Calculated properties

PBEsol run on SrTiSb2 (R-3m) finished: average volume per atom = 27.1 A^3/atom
optB88-vdW run on BiO2 (C2/c), +3% biaxial strain in the (100) plane, other dimensions held (remark: doubtful) finished: hole effective mass mh* harmonically averaged over directions = 1.717 m_0
PBEsol run on LaN₄Sm₃ (Pm3̄m, no. 221), -3.6% uniaxial strain along [110] (remark: doubtful: the average over energy may be far from the value at the Fermi level itself, and can even change the other way) finished: density of states N(E) averaged over approximately EF ± 0.2 eV = 2.460 states/eV per atom
PBEsol+SOC run on LuTe (P-6m2) finished: density of states N(E) averaged over approximately EF ± 0.2 eV = 1.001 states/eV per atom, ⟨vF⟩ = 3.744 10⁵ m/s
PBEsol run on Hg₃SeTe₄Zn₂ (Immm, no. 71) finished: formation energy per atom = -0.11 eV/atom
PBEsol run on CsGeS₅Ta (P1̄, no. 2) (remark: doubtful) finished: electron effective mass = 0.48 m_0
SOGGA run on K3AlF6 (R-3) (remark: doubtful) finished: hole effective mass mh* harmonically averaged over directions = 7.303 m_0
r2SCAN run on Cd₂Mg₃O₈Zn₃ (Cm, no. 8) finished: shortest O nearest-neighbour distance = 1.947 Å, maximum first-shell bond length around oxygen = 2.230 Å
r2SCAN run on O₆RuSr₂Zr (P4/mmm, no. 123) finished: average volume per atom = 13.3 A^3/atom
HSE06+D3 run on BrOY (R3̄m, no. 166) finished: density ρ = 4.853 g/cc, mean nearest-neighbour distance = 2.478 Å, a = 3.811 Å, unit-cell edge length c = 30.16 Å, average Br-site bond length (3 nearest neighbors) = 2.918 Å
PET-OMat-S (machine-learned potential) run on Au₂In₂Pd₃ (C2/m, no. 12) (remark: without LO-TO splitting) finished: highest phonon wavenumber at q = 0 (without LO–TO splitting) = 163 1/cm
r2SCAN run on Ga₃Sc₂ (Immm, no. 71), +1.5% biaxial strain in the (100) plane finished: density of states N(E) averaged over approximately EF ± 0.2 eV = 0.642 states/eV per atom, strain energy Es = 4.000 meV/atom, average in-plane stress (tensile positive) = 2.376 GPa
PBEsol run on GaInNiO₆Sc (R3, no. 146) finished: total magnetic moment per atom = 0.10 μ_B/atom
HSE06 run on MgO₆Ta₂ (P4₂/mnm, no. 136), +3% uniaxial strain along [110] finished: theoretical energy band gap = 4.38 eV [measured: unstrained MgO6Ta2 (P42/mnm): band gap = 4.28 eV (absorption edge in optical transmission)]
r2SCAN+rVV10 run on Al₂Se₅ (C2/m, no. 12), at 1.5 GPa finished: hole effective mass mh* harmonically averaged over directions = 0.771 m_0
PET-MAD-S 1.6 (machine-learned potential) run on GeS₄Sc₂ (C2/m, no. 12) finished: average volume per atom = 21.5 A^3/atom
N12 run on Hg₄PbS₅ (I4/mmm, no. 139) finished: density of states N(E) averaged over approximately EF ± 0.2 eV = 0.269 states/eV per atom
optB86b-vdW run on Fe₂OsP₄Ru (Pm, no. 6) finished: total magnetic moment per atom = 0.03 μ_B/atom
rev-vdW-DF2 run on Au2AgPd2Zn2 (C2/m) (remark: doubtful: it includes the strain energy of another functional's geometry) finished: formation energy per atom = -0.26 eV/atom
r2SCAN+rVV10 run on Mo₃S₂Te₆W (Imm2, no. 44) finished: formation energy per atom = -0.40 eV/atom
HSE06 run on Mo6Al7 (R-3m) finished: formation energy per atom = -0.10 eV/atom
PET-MAD-S 1.6 (machine-learned potential) run on Br₅ClCs₂Zr (I4mm, no. 107) finished: formation energy per atom = -2.10 eV/atom
PET-OMat-S (machine-learned potential) run on AgIr₄Ni₂ (Imm2, no. 44) finished: average volume per atom = 14.0 A^3/atom
HSE06@PBE run on InAl2P3 (Imm2) finished: theoretical energy band gap = 2.22 eV
r2SCAN+D3(BJ) run on AlBrS (C2/m, no. 12) finished: formation energy per atom = -1.38 eV/atom
PBEsol run on BrClO₈Sb₄Sc₂ (I4/mmm, no. 139) (remark: without LO-TO splitting) finished: highest phonon wavenumber at q = 0 (without LO–TO splitting) = 597 1/cm
r2SCAN run on FeLiMgO₃ (Imm2, no. 44), +1.5% uniaxial strain along [001] finished: maximum first-shell bond length around oxygen = 2.273 Å, mean lateral strain ε_lat = -0.239 %
PBEsol run on PbLaPSe (R3m) (remark: doubtful) finished: relative permittivity εr (electronic contribution, averaged over directions) = 12.74, long-wavelength refractive index n∞ averaged over polarisation directions = 3.569
TASK run on Te₂W (P6̄m2, no. 187) (remark: doubtful) finished: hole effective mass mh* harmonically averaged over directions = 0.558 m_0
LDA run on CoSe₂Zn (P4̄m2, no. 115) finished: average volume per atom = 18.0 A^3/atom
r2SCANh run on CaF₅Ga (Immm, no. 71) finished: theoretical energy band gap = 8.01 eV
LDA run on KHBr2 (I4/mcm), +4.5% shear strain between [001] and [100] finished: theoretical minimum direct energy gap = 4.070 eV